Within r2SCAN, K2Ni(CO3)2 (R-3m) is found to have a largest atomic moment of 1.71 μB, a magnetisation of 0.00 T and a lead of parallel spins over the best other order of -16 meV per magnetic atom.
Within r2SCAN, ScNbO4 (scandium niobate) (P21/c) is found to have a volume of 11.9 Å³ per atom.
CsVOF3 (P4bm) was studied in constrained RPA (on PBEsol's bands without spin), where its repulsion U in the frontier d bands by constrained RPA equals 3.9 eV, its ratio U/W of the frontier d bands by constrained RPA equals 4.66 and its ratio of the cost of moving an electron between two ions to its orbitals' spread by hopping equals 4.34.
OsSbAs (P21/c) was studied in HSE06, where its theoretical band gap equals 0.98 eV.
delta-zirconium dihydride (Fm-3m) was studied in r2SCAN, where its magnetic moment equals 0.00 μB per atom.
Within r2SCAN+rVV10, (H3O)4K3Li(SO4)4 (P1) is found to have a theoretical least direct gap of 5.96 eV.
NaCr2F6 (P21) was studied in r2SCAN+U, where its formation energy equals -2.92 eV per atom.
Au3In3Sn4Bi2 (P3m1) was studied in r2SCAN, where its bulk modulus equals 63 GPa.
Within r2SCAN, NbNiB (Pnma) is found to have a volume of 10.9 Å³ per atom. In the lab, NbNiB (Cmcm) shows a volume of 11.41 Å³/atom (diffraction).
Within r2SCAN, LiOH (lithium hydroxide) (P4/nmm) is found to have a density of 1.51 g/cm³, an energy above competing phases of -74 meV/atom and a cohesive energy of 3.89 eV/atom. When it is measured, the density is 1.46 g/cm³ (tetragonal, 298 K) and the cohesive energy is 263.68 kcal/mol, or 3.8114 eV per atom (single crystal, 0 K).
Cr2ReO6 (P42/mnm) was studied in PBE, where its largest atomic moment equals 2.21 μB, its magnetisation equals 0.13 T and its lead of parallel spins over the best other order equals -42 meV per magnetic atom. In experiments on it, the ordered moment is 1.63 μB (for Cr, 2 K, neutron powder diffraction).
Within PBEsol, FeVTe (F-43m) is found to have a volume of 15.8 Å³ per atom.
TaIrGe (Pnma) was studied in r2SCAN, where its magnetic moment equals 0.00 μB per atom.
MoO3 (Cmcm) was studied in r2SCAN+rVV10, where its density equals 4.30 g/cm³, its energy above competing phases equals 129 meV/atom and its cohesive energy equals 5.60 eV/atom. As measured, MoO3 (orthorhombic, Pnma) has a density of 4.6 g/cm³. As measured, MoO3 (rhombic, Pnma) has a cohesive energy of 5.5367 eV per atom (0 K).
Cu3BS3 (R-3) was studied in HSE06, where its volume equals 18.9 Å³ per atom.
rocksalt sodium bromide (Fm-3m) was studied in HSE06, where its theoretical band gap equals 5.41 eV. In the lab, NaBr (Fm-3m) shows a band gap of 7.1 eV.